Computed values

r²SCAN+rVV10 gives Rb2Bi2US6 (C2/m) a largest spin moment within a sphere of 1.91 μB.
r²SCAN+U gives WMnSr₂O₆ (C2/m, #12) a largest spin moment within a sphere of 4.20 μB. In the lab, WMnSr2O6 (P21/c) shows an ordered moment of 4.54 μB (for Mn, 2.4 K, neutron powder diffraction).
r2SCAN predicts that Ca2CoIr2 (Immm) has a largest spin moment within a sphere of 1.92 μB.
r²SCAN+U gives Cu₂UO₁₀P₂ (C2/m, #12) a largest spin moment within a sphere of 0.75 μB and a best other order less best altermagnet of -6.0 meV per magnetic atom.
r²SCAN+U gives alpha-PbO2-type manganese(II) fluoride a largest spin moment within a sphere of 4.23 μB, a mean spin splitting in the top 1 eV of filled states of 0.029 eV, a mean spin splitting in the bottom 1 eV of empty states of 0.012 eV and a best other order less best altermagnet of 4.8 meV per magnetic atom. As measured, MnF2 (rutile, P42/mnm) has an ordered moment of 5 μB (for Mn).
r2SCAN predicts that V2MoCr8 (C2/m) has a largest spin moment within a sphere of 2.37 μB.
r²SCAN+U gives Ni5Cr(PO4)6 (R3) a largest spin moment within a sphere of 1.82 μB.
r²SCAN+U predicts that Bi2ZnFeO6 (P4mm) has a largest spin moment within a sphere of 3.37 μB.
r2SCAN predicts that AuBe5-type Pt₅U has a largest spin moment within a sphere of 1.71 μB.
r²SCAN+U+rVV10 predicts that KFeCl4 (Pnna) has a largest spin moment within a sphere of 3.91 μB and a best other order less best altermagnet of -1.3 meV per magnetic atom.
r²SCAN+rVV10 gives VCoCs₂Se₄ (Fddd, #70) a largest spin moment within a sphere of 2.01 μB.
r2SCAN predicts that Mg₂BaF₇ (Cmmm, #65) has a largest spin moment within a sphere of 0.59 μB.
r²SCAN+U predicts that PaCrCd₄O₈ (R3m, #160) has a largest spin moment within a sphere of 2.43 μB.
r2SCAN predicts that Rh₄RuNi (Pmmm, #47) has a largest spin moment within a sphere of 0.91 μB.
r2SCAN predicts that CrMg₆N₅ (P6₃/mcm, #193) has a largest spin moment within a sphere of 0.71 μB.
r2SCAN predicts that IrCo₂W (Ama2, #40) has a largest spin moment within a sphere of 1.36 μB and a best other order less best altermagnet of -58 meV per magnetic atom.
r²SCAN+rVV10 gives NpY₂Na₃Se₆ (C2/m, #12) a largest spin moment within a sphere of 3.70 μB.
r2SCAN predicts that Mn₁₅Cr₂Zr₂ (Cm, #8) has a largest spin moment within a sphere of 3.61 μB.
r2SCAN predicts that Al₂FeMn (I4/mmm, #139) has a largest spin moment within a sphere of 3.24 μB.
r2SCAN predicts that Cu₂AgF₈ (P2₁/c, #14) has a largest spin moment within a sphere of 0.53 μB and a best other order less best altermagnet of -1.0 meV per magnetic atom.
r2SCAN predicts that Zr2Co3CuAl2 (P3m1) has a largest spin moment within a sphere of 1.39 μB.
r2SCAN predicts that Sn₂La₅C₂ (Pbam, #55) has a largest spin moment within a sphere of 0.17 μB and a best other order less best altermagnet of -6.6 meV per magnetic atom.
r²SCAN+U gives Np₂BaNa₂O₇ (I4/mmm, #139) a largest spin moment within a sphere of 1.75 μB and a best other order less best altermagnet of -0.4 meV per magnetic atom.
r2SCAN predicts that Mg2Co3P (P63/mmc) has a largest spin moment within a sphere of 1.58 μB.
r²SCAN+U predicts that AlNiMg₁₄O₁₆ (P4/mmm, #123) has a largest spin moment within a sphere of 0.90 μB.
r2SCAN predicts that Ti3Co2Zn3 (P-62m) has a largest spin moment within a sphere of 0.72 μB, a mean spin splitting in the top 1 eV of filled states of 0.014 eV, a mean spin splitting in the bottom 1 eV of empty states of 0.008 eV, a largest spin polarisation of a current of 0.0 % and a best other order less best altermagnet of 2.6 meV per magnetic atom.
r2SCAN gives NiCoLa₂C (P4/mmm, #123) a largest spin moment within a sphere of 1.04 μB.
r²SCAN+U gives Co₆Zn₂Sr₁₂O₂₅ (C2/m, #12) a largest spin moment within a sphere of 2.78 μB and a best other order less best altermagnet of -67 meV per magnetic atom.
r²SCAN+U predicts that MnRbFr₂O₄ (Imm2, #44) has a largest spin moment within a sphere of 1.56 μB.
r2SCAN predicts that SnRuCoHf (F4̄3m, #216) has a largest spin moment within a sphere of 1.42 μB.
r²SCAN+rVV10 gives Rb2TaCl6 (I4/mmm) a largest spin moment within a sphere of 0.53 μB.
r²SCAN+rVV10 gives NpO2F2 (R-3m) a largest spin moment within a sphere of 0.75 μB.